Calculated properties

compound; symmetry; case; functional; remark; result; measured
Cu2CdSnS2Se2; Fmm2, No. 42; -; HISS+SOC; -; "calculated smallest direct gap 1.446 eV; hole mass (harmonic mean over directions) 0.354 m_e"; -
MgY2SnO6; R-3, No. 148; -; PBEsol; without LO-TO splitting; top optical phonon 649 cm⁻¹; -
Li5AuO2Te; P4/mmm; -; TASK; doubtful; hole mass (harmonic mean over directions) 0.514 m_e; -
Ti4BO; P2/m, No. 10; -; MACE-MPA-0 (machine-learned potential); -; "shear modulus (Hill average) 51.71 GPa; Young's modulus (Hill average) 136.9 GPa; Poisson's ratio (Hill average) 0.323; longitudinal speed of sound in a polycrystal 6.550 km/s; transverse speed of sound in a polycrystal 3.346 km/s; elastic Debye temperature 473.7 K"; -
HfAu3S4; P-43m, No. 215; -; PET-OMat-S (machine-learned potential); -; "longitudinal speed of sound in a polycrystal 2.762 km/s; transverse speed of sound in a polycrystal 1.533 km/s; elastic Debye temperature 169.3 K"; -
NaAlSnTeSe3; P1, No. 1; pressurized to 2 GPa; HSE12; -; calculated smallest direct gap 3.135 eV; -
Y3Au3Ag3Al2Ga; Imm2, No. 44; -; PBEsol; -; longest distance from Ag to its first shell of neighbours 3.633 Å; -
K2LiBi; Cmcm, No. 63; -; SCAN; -; volume 37.2 Å³ per atom; -
Ca2MgPd2; Immm, No. 71; (001) plane strained biaxially by +2.4%; HSEsol; -; volume 22.9 Å³ per atom; -
V2S5; P21/m, No. 11; (001) plane strained biaxially by +0.5%; rVV10; -; lowest optical phonon at the zone centre (negative if imaginary) 60.63 cm⁻¹; -
SrCdOTe; Cmc21, No. 36; -; HSE06; -; energy of formation -1.58 eV per atom; -
CuGaCl4; I-4, No. 82; (001) plane strained biaxially by -1%; HSE06; -; calculated band gap 3.89 eV; -
IrAg2CuAl4; P3m1, No. 156; +0.8% axial strain in the [11-20] direction; PBEsol; without LO-TO splitting; top optical phonon 377 cm⁻¹; -
K2SnHfTe4; P2/m, No. 10; -; r²SCAN; -; energy of formation -0.96 eV per atom; -
Cd2MgS2Te; Imm2, No. 44; -; LDA; -; volume 25.9 Å³ per atom; -
TaSnSe2; P-6m2; -; LDA; -; density of states within about 0.4 eV of the Fermi level 0.431 states/eV per atom; -
TiPtS2Se2; P-3m1; at 1.5 GPa; HISS; doubtful; calculated band gap 0.45 eV; -
LaHg3Al; I4mm, No. 107; (001) plane strained biaxially by -0.5%; PBEsol; -; volume 23.3 Å³ per atom; -
Cu3SeF2; Immm, No. 71; using the Ag3SeF2 cell parameters; PBEsol; -; lowest optical phonon at the zone centre (negative if imaginary) -54.29 cm⁻¹; -
Rb2CdF2I2; I4/mmm, No. 139; (001) plane strained biaxially by -1%; HSE06; -; calculated smallest direct gap 3.670 eV; -
Ba2HFBr2; P-4m2, No. 115; -; r²SCAN; -; volume 25.4 Å³ per atom; -
ordered Mg0.5Hg0.25Zn0.25S; I-42m, No. 121; -; MACE-MPA-0 (machine-learned potential); -; bulk modulus 58 GPa; -
Ir2MgAl; P4/mmm; -; r²SCAN; -; lowest optical phonon at the zone centre (negative if imaginary) 119.0 cm⁻¹; -
ordered Ta0.5Nb0.5CoSi; P-4m2, No. 115; -; HSE06; doubtful: the step to a band edge, which was taken from another method's bands, may not hold here; calculated band gap 1.71 eV; -
Pb5SnS4Se2; P-3m1, No. 164; +2.4% (11-20) biaxial strain, out-of-plane dimension fixed; r2SCAN+rVV10; -; "energy relative to the unstrained cell 12.40 meV/atom; mean in-plane stress, positive in tension 2.925 GPa"; -
Ca2InPN4; Pmn21, No. 31; -; PBEsol; -; energy of formation -0.80 eV per atom; -
SrZnS2O8; P-3m1; -; r2SCAN+rVV10; -; calculated band gap 5.74 eV; -
Li2H6SO3; Amm2, No. 38; -; LDA; doubtful: it includes the strain energy of another functional's geometry; energy of formation -1.29 eV per atom; -
ordered Ba0.2Ca0.8Te; C2/m, No. 12; (001) plane strained biaxially by -4.5%; r²SCAN; -; "energy relative to the unstrained cell 37.11 meV/atom; mean in-plane stress, positive in tension -4.009 GPa"; -
1T-VS2; -; -; r2SCAN+rVV10; -; "lattice constant a 3.256 Å; lattice constant c 5.749 Å; density 3.621 g/cm³; mean distance to the nearest neighbour 2.357 Å; mean distance from V to its 6 nearest neighbours 2.357 Å"; a = 3.22 Å
SrAuSi; I-4m2, No. 119; -; rev-vdW-DF2; -; density of states within about 0.2 eV of the Fermi level 0.536 states/eV per atom; -
Ga3Al2N2As3; R3m, No. 160; -; PBEsol; without LO-TO splitting; top optical phonon 673 cm⁻¹; -